DFT results

monoclinic CoNiCuAl3 [#5], Ge_Ni defect, on 1 of 4 sublattice sites by r2SCAN meta-GGA → N(E) within ~0.4 eV of EF 0.361 states/eV per atom
triclinic Cd6ZnHgSe8 [#1] by r2SCAN meta-GGA → ρ 5.795 g/cc, average distance from each atom to its closest neighbor 2.594 Å, a 7.027 Å, b-axis lattice constant 7.450 Å, lattice constant c 8.607 Å, average distance from Zn to its 4 nearest neighbors 2.473 Å
CsCl-type RuSi [Pm-3m] by GGA-PBE (remark: doubtful) → N(E) within ~0.4 eV of EF 0.155 states/eV per atom
RuWN2 [P3m1], (11-20) surface, 5.6 Å film by GGA-PBE → vacuum work function 4.3 eV
hexagonal gallium(II) selenide [#194], (10-10) surface, 13.3 Å thin film by PW91 → vacuum work function 4.9 eV [experimental value: GaSe (P-6m2): work function 5.2 eV (ultraviolet photoemission in ultrahigh vacuum)]
monoclinic In2Ga2S3Te [#8], two-dimensional crystal, 2 ML by HSE06@PBE → E_vac − E_CBM 4.1 eV
monoclinic In3P2Sb [#3] by r2SCAN meta-GGA → a 6.121 Å, b-axis lattice constant 6.128 Å, lattice constant c 9.661 Å
MgZn3S3Se [R3m], (11-20) surface, 7.9 Å film by GGA-PBE → E_vac − E_CBM 3.6 eV
CoPt2Ni3, (100)-oriented film, thickness ≈ 13 Å, indices referred to the ordered cell by GGA-PBE → a 2.670 Å, b-axis lattice constant 4.466 Å, average distance from each atom to its closest neighbor 2.536 Å, z_max − z_min of the atomic positions 10.59 Å
orthorhombic CdSn3O4 [#38], two-dimensional crystal, 2 ML by DFT-LDA (remark: doubtful) → IP 5.1 eV
Nb2CN [R-3m], (10-10) surface, 3.6 Å film by DFT-LDA → theoretical electronic band gap 0.0 eV
hexagonal bismuth telluride chloride [#186] by r2SCAN meta-GGA → theoretical Eg^dir 1.477 eV [experimental value: band gap 0.77 eV (an absorption edge that doping may raise slightly, at 5 K, by infrared transmission, on thin flakes)]
B1 scandium mononitride, (001) surface, 4.5 Å thin film by WC → IP 3.3 eV
orthorhombic VCrAs2 [#26] by r2SCAN meta-GGA → N(E) within ~0.2 eV of EF 0.750 states/eV per atom
orthorhombic WSiGe [#65], (010) surface, 8.0 Å thin film by r2SCAN meta-GGA → N(E) within ~0.2 eV of EF 0.376 states/eV per atom
triclinic Hf2ZrPtS8 [#2] by PBE+D3(BJ) → average distance from Zr to its 6 nearest neighbors 2.555 Å
rhombohedral In3GaAl4O12 [#146] by MACE-MPA-0 (machine-learned potential) (remark: doubtful: the cell and its end members may not have kept one structure) → ΔH_mix relative to GaAlO3 (R3c) and InAlO3 (R3c) 14.84 meV atom⁻¹
rhombohedral ordered Mg0.5Zn0.5O [#166], neutral V_O defect, 28-atom supercell, referenced to the pure elements by r2SCAN+D4 (remark: doubtful: it includes the strain energy of another functional's geometry) → formation energy 5.8 eV
Ti5Al2C3 MAX phase, neutral V_C defect (site 1 of 2), 40-atom supercell, referenced to the pure elements by PET-OMat-S (machine-learned potential) → formation energy 2.5 eV
CrO2, (100) film, about 9 Å thick, with S for the outermost O by GGA-PBEsol → N(E) within ~0.2 eV of EF 0.367 states/eV per atom, spin polarization P close to the Fermi level 93.42 %, maximum site-projected spin moment 2.432 μB
CdCl2-type cobalt dichloride, two-dimensional crystal, 2 ML by LAK → maximum site-projected spin moment 2.667 μB
monoclinic Na2LiRh3O6 [#12], (010) surface, 14.1 Å thin film by GGA-PBEsol → vacuum work function 3.7 eV
In4Ga3As7 [P1], neutral In-on-Ga antisite (site 2 of 2), 28-atom cell, from the pure elements by MACE-MPA-0 (machine-learned potential) → formation energy 0.2 eV
monoclinic Co2Cu [#10], (001) surface, 12.3 Å thin film by EAM (force field) → E_surf 1.7 J/m^2